Calculated properties

Bi3Li2Na (space group P-3m1)
functional: r²SCAN
formation energy: -0.36 eV per atom

GaCu2Lu (space group Fm-3m)
functional: a learned potential, Reuss's bound at 300 K, on a structure that the potential relaxed and DFT didn't
Reuss bulk modulus at 300 K by a learned potential: 100.3 GPa

PdIBr (space group Pc)
functional: r2SCAN+rVV10
hole mass in the heaviest direction: 3.46 mₑ
density-of-states mass of the holes: 1.31 mₑ
holes' distance to the next band at their edge: 0.25 eV
holes' least distance to the next band, among the states near their edge: 0.04 eV

BeSn4O2(BO3)2 (space group P-4)
functional: r²SCAN
formation energy: -1.86 eV per atom

Cu2Li3SbO6 (space group Fddd)
functional: r²SCAN
largest atomic moment: 0.62 μB
magnetisation: 0.00 T
lead of parallel spins over the best other order: -70 meV per magnetic atom

HgRhCaH (space group P-6m2)
functional: GGA-PBEsol
phonon-limited resistivity at 300 K along the best direction: 11.72 μΩ cm
ratio of the highest to the lowest resistivity by direction: 1.06
phonon-limited resistivity at 77 K by Ziman's formula: 1.79 μΩ cm
rise of the phonon-limited resistivity with temperature at 300 K: 0.40 % per K
Drude lifetime of the electrons at 300 K: 17.1 fs
plasma energy in PBEsol: 4.90 eV

CuBiS2 (space group R-3m)
functional: HSE06
volume: 20.1 Å³ per atom
experiment: CuBiS2 (Pnma): volume = 21.85 Å³/atom (diffraction)

Sn3PO4F3 (space group R3)
functional: the Bethe-Salpeter equation (on r2SCAN's bands, from G0W0's gap)
computed photon energy of the first bright exciton (counted from G0W0's gap): 5.17 eV

half-Heusler CdLiSb
functional: r²SCAN
volume: 24.3 Å³ per atom

TcAgO2F4 (space group P-421m), gap: HSE06, wavelength: 589, thickness: 500
functional: r²SCAN
computed Kane energy of the transition across the least direct gap: 0.00 eV

Ta2Hg3O2F8 (space group P21/c)
functional: r2SCAN+rVV10
formation energy: -2.64 eV per atom

sodium potassium niobate (space group R3)
functional: r2SCAN+rVV10
lowest optical vibration at Γ: 87 cm⁻¹
highest vibration at Γ, with the longitudinal shift: 926 cm⁻¹